With PBE, we obtain for the (100) surface plane of α-molybdenum digermanide (film thickness 6.3 Å) a work function φ of 4.58 eV.
Calculations on substitutional Mn on the Ni site in CuAl2-type NiTa2 (space group I4/mcm) (1/8 substitution) with r2SCAN yield a ΔE_sub of 1.05 eV.
With PBE, we obtain for a neutral vacant Pb site in GeO4Pb (space group Pmn2_1) (24 atoms per supercell) a M_tot per cell of 4 Bohr magnetons and a largest single-site spin moment (m_max) of 0.726 Bohr magnetons.
Calculations on a freestanding sheet of Br6GeMg (space group R3) (layer count 2) with HSE06 yield a valence band maximum below the vacuum level of 7.93 eV.
Calculations on a freestanding sheet of GeSb2SeTe3 (space group R3m) (layer count 2) with HSE03 (remark: doubtful: the step to a band edge, which was taken from another method's bands, may not hold here) yield a work function φ of 4.05 eV.
Calculations on HfSn3O8 (space group I-42m) with PBEsol (remark: doubtful: it includes the strain energy of another functional's geometry) yield a ΔHf of -2.07 eV per atom.
Calculations on the (001) surface plane of CoFe2MnNi2 (space group P2/m) (film thickness 6.1 Å) with LDA (remark: doubtful) yield a spin polarisation near the Fermi level of -31.78 %.
With r2SCAN, we obtain for N5Nb2TaV2 (space group P3m1) (remark: doubtful: the average over energy may be far from the value at the Fermi level itself, and can even change the other way) an electronic density of states near the Fermi level (within about 0.4 eV) of 0.126 states/eV per atom.
Calculations on the (001) surface plane of orthorhombic AsCa3N (film thickness 13.3 Å) with PBEsol yield a valence band maximum below the vacuum level of 2.04 eV.
Calculations on substitutional Al on the Ge site in Ag2GeLi4Zn (space group R3m) (1/4 substitution) with PBEsol yield an electronic density of states near the Fermi level (within about 0.4 eV) of 0.268 states/eV per atom.
Calculations on the (11-20) surface plane of CoCu (space group P-6m2) (film thickness 7.5 Å) with optB86b-vdW yield a calculated electronic band gap of 0.00 eV.
With r2SCAN, we obtain for a neutral Se-on-Ag antisite in chalcopyrite AgInSe2 (space group I-42d) (32-atom cell, from the pure elements) (remark: doubtful) an E_form of 1.85 eV.
With r²SCAN+SOC, we obtain for a neutral vacant Ga site (next to 3 Bi and 1 Sb) in BiGa2Sb (space group R3m) (28 atoms per supercell) an electronic density of states near the Fermi level (within about 0.4 eV) of 0.253 states/eV per atom.
Calculations on neutral Ge on the Se site (site 7 of 7) in Bi3GeSbSe7 (space group P3m1) (36 atoms per supercell) with PBE yield a calculated E_gap (HOMO-LUMO) of 0.052 eV.
Calculations on AlGa2As3 (space group Cmc21) with PET-MAD-S 1.6+D3(BJ) (machine-learned potential) yield a lowest zone-centre optic mode frequency (negative when imaginary) of 65.50 cm^-1.
Calculations on substitutional S on the P site (next to 1 Ga and 3 In) in As4Ga3In3P2 (space group Pm) (1/4 substitution) with PBEsol yield an a of 7.156 angstrom, a lattice constant b of 4.116 angstrom, a lattice constant c of 10.09 angstrom, a mean dopant-site bond length (CN = 4) of 2.574 angstrom and a ΔV_atom/V_atom of 1.308 %.
With PBE, we obtain for K2S (potassium sulfide) (space group Fm-3m) a volume per atom of 34.7 Å³/atom. Experimentally, K2S (Fm-3m) has a volume of 33.65 Å³/atom (diffraction).
Calculations on the (110) surface plane of zincblende mercury selenide (film thickness 11.1 Å) with SevenNet-l3i5 (machine-learned potential) yield a surface energy of 0.13 J m⁻².
Calculations on the (111) surface plane of Cl6Rb2Sb (space group Fm-3m) (film thickness 17.5 Å) with PBEsol yield an electronic density of states near the Fermi level (within about 0.2 eV) of 0.374 states/eV per atom.
Calculations on a neutral vacant Nb site in NbS2Se2W (space group P-6m2) (24 atoms per supercell) with PBEsol (remark: doubtful) yield an electronic density of states near the Fermi level (within about 0.4 eV) of 0.238 states/eV per atom.
With PBE, we obtain for a neutral vacant Cd site in ordered Cd0.5Zn0.5O (space group Cm) ((10-10) biaxial strain ε = +3% (indexed on the ordered crystal's axes), 36 atoms per cell, elemental reference states) an E_form of 4.47 eV.
Calculations on Ca3Hg3As2P (space group P-62m) with PBEsol yield a density of 7.250 g cm⁻³, a mean NN distance of 2.890 angstrom, an a of 7.543 angstrom, a lattice constant c of 4.196 angstrom, a mean separation ⟨d⟩ between arsenic and its 9 closest neighbors of 3.041 angstrom and a mean separation ⟨d⟩ between phosphorus and its 9 closest neighbors of 2.881 angstrom.
With PBE, we obtain for Hf2O8TiV (space group Pm) an a of 6.223 angstrom, a lattice constant b of 3.881 angstrom and a lattice constant c of 9.236 angstrom.
Calculations on the (010) surface plane of ordered TiSi0.5Ge0.5 (space group C2/m) (film thickness 3.6 Å) with LDA yield an electronic density of states near the Fermi level (within about 0.2 eV) of 1.602 states/eV per atom.
Calculations on AsGa3In3Sb5 (space group Cm) with PBE yield a volume per atom of 32.1 Å³/atom.
With LDA, we obtain for a film, in (111) orientation, of W (tungsten) (around 7 angstroms thick, outermost tungsten swapped out for niobium) (remark: doubtful) an electronic density of states near the Fermi level (within about 0.2 eV) of 0.658 states/eV per atom.
Calculations on Pt2S2SeTe (space group Pm) with PBE+D3(BJ) yield an electronic density of states near the Fermi level (within about 0.4 eV) of 0.254 states/eV per atom.
With PBE, we obtain for MoTa (space group Cmmm) an electronic density of states near the Fermi level (within about 0.2 eV) of 0.676 states/eV per atom and a ⟨vF⟩ of 6.907 10⁵ m/s.
Calculations on hexagonal diamond silicon with GLLB-SC yield a calculated smallest valence-to-conduction band gap at the same k-point of 1.537 eV. In experiments on Si (diamond, Fd-3m), the smallest direct gap is 3.35 eV (0 K, at zone centre).
With PBEsol, we obtain for the (100) surface plane of H4K2Pt (space group I4/mmm) (film thickness 5.7 Å) a surface energy of 0.23 J m⁻².
Calculations on As2CdPb2 (space group Cmc2_1) with PBE yield a lowest zone-centre optic mode frequency (negative when imaginary) of 26.75 cm^-1.
With PBE, we obtain for the (11-20) surface plane of AgAl (space group P-6m2) (film thickness 5.8 Å) (remark: doubtful) an electronic density of states near the Fermi level (within about 0.2 eV) of 0.337 states/eV per atom.